DFT results

L12 NbRu3 (Pm-3m), -2.4% uniaxial strain along [110]
functional: r2SCAN
remark: doubtful
strain energy: 9.449 meV/atom

tetragonal Mn$_5$WZr$_4$ (P4/mmm)
functional: PBEsol
C$_{13}$: 105.3 GPa
C$_{33}$: 318.4 GPa
C$_{44}$: 43.19 GPa
maximum atom-resolved spin moment: 0.874 Bohr magnetons
Poisson's ratio (Hill): 0.343
longitudinal sound velocity v$_l$ (polycrystalline): 5.423 km/s

monoclinic C$_{10}$H$_{10}$O$_2$S$_2$ (C2/c), under biaxial strain of -0.75% in the (010) plane
functional: HSE06+D3
lattice constant a: 22.14 angstrom
lattice parameter b: 5.349 angstrom
c: 9.074 angstrom
density: 1.497 g/cm^3
average distance from each atom to its closest neighbor: 1.180 angstrom
shortest O–neighbor distance in the first coordination shell: 1.352 angstrom
experiment: C10H10O2S2 (C2/c): a = 22.175, b = 5.392, c = 9.083 Å (single crystal, 153 K, single-crystal X-ray diffraction, on the paper's own axes)

rhombohedral Ag$_2$Br$_6$Ti (R$\bar{3}$)
functional: r2SCAN+rVV10
density: 5.138 g/cm^3
average distance from each atom to its closest neighbor: 2.573 angstrom
lattice constant a: 6.828 angstrom
c: 17.84 angstrom
avg. NN distance at the Ti site (6 neighbors): 2.526 angstrom